Al4AsPSb2 (space group Pm) by PBE+D3 (remark: without LO-TO splitting) -> highest optical phonon frequency at Γ 404 cm⁻¹
layered α-AlLiO2, -2.4% biaxial strain in the (0001) plane by PBE (remark: without LO-TO splitting) -> highest optical phonon frequency at Γ 735 cm⁻¹
Ge2NbNiSi2 (space group C2) by PET-OMat-S (machine-learned potential) (remark: without LO-TO splitting) -> highest optical phonon frequency at Γ 341 cm⁻¹
GeSi (space group Pmma) by PBE (remark: without LO-TO splitting) -> highest optical phonon frequency at Γ 467 cm⁻¹; vs lab value: Si0.5Ge0.5 (diamond-type random alloy, Fd-3m): highest zone-centre phonon 490 cm⁻¹ (film, 300 K, Raman scattering)
InN2Sc (space group R-3m) by PBE (remark: without LO-TO splitting) -> highest optical phonon frequency at Γ 594 cm⁻¹
SiSn (space group Pmma), -2.4% biaxial strain in the (001) plane, other dimensions held by GFN1-xTB (tight binding) (remark: without LO-TO splitting) -> highest optical phonon frequency at Γ 519 cm⁻¹
AlMoNi2 (space group Fm-3m) by LDA (remark: without LO-TO splitting) -> highest optical phonon frequency at Γ 314 cm⁻¹
ε-GaTe (space group P-6m2) by PBE+D3(BJ) (remark: without LO-TO splitting) -> highest optical phonon frequency at Γ 282 cm⁻¹; vs lab value: GaTe (C2/m): highest zone-centre phonon 284 cm⁻¹ (Raman scattering)
wurtzite CSi by PET-OMat-S (machine-learned potential) (remark: without LO-TO splitting) -> highest optical phonon frequency at Γ 810 cm⁻¹; vs lab value: CSi (3-layer polytype, F-43m): highest zone-centre phonon 795 cm⁻¹ (Raman)
BaNb2O6Sr (space group Fm-3m) by MACE-MPA-0 (machine-learned potential) (remark: without LO-TO splitting) -> highest optical phonon frequency at Γ 657 cm⁻¹
Ge3N8Si3 (space group R3) by MACE-MPA-0 (machine-learned potential) (remark: without LO-TO splitting) -> highest optical phonon frequency at Γ 877 cm⁻¹
Al2BN6Sc3 (space group C2/m) by MACE-MPA-0 (machine-learned potential) (remark: without LO-TO splitting) -> highest optical phonon frequency at Γ 1299 cm⁻¹
rock-salt PbSe by PBEsol (remark: without LO-TO splitting) -> highest optical phonon frequency at Γ 51 cm⁻¹; vs lab value: zone-centre TO phonon 44 cm⁻¹ (NaCl type, 77 K)
C2Hf2NNb (space group P3m1) by MACE-MPA-0 (machine-learned potential) (remark: without LO-TO splitting) -> highest optical phonon frequency at Γ 592 cm⁻¹
ε-H2Hf by PBE (remark: without LO-TO splitting) -> highest optical phonon frequency at Γ 1374 cm⁻¹
CaSrHf2O6 (space group Amm2) by SevenNet-l3i5 (machine-learned potential) (remark: without LO-TO splitting) -> highest optical phonon frequency at Γ 757 cm⁻¹